Computed values

A fluorine-on-oxygen substitution (site 4 of 12) in BaPdI4O12 (space group P1, No. 1) (x_F = 4.17%) was studied in HSEsol, where its calculated maximum gap around the Fermi energy equals 1.669 eV, its calculated energy of the lowest unoccupied state relative to the highest occupied state equals 1.669 eV, its M_tot per cell equals 1 μB and its maximum site-projected spin moment equals 0.464 μB. Measurements on undoped BaPdI4O12 (P1) find a band gap of 1.97 eV (UV-vis diffuse reflectance).
Within BEEF-vdW, dimagnesium carbide (111) (space group Fm-3m, No. 225) (12.5 Å thin film) is found to have a calculated minimum vertical band gap of 0.560 eV.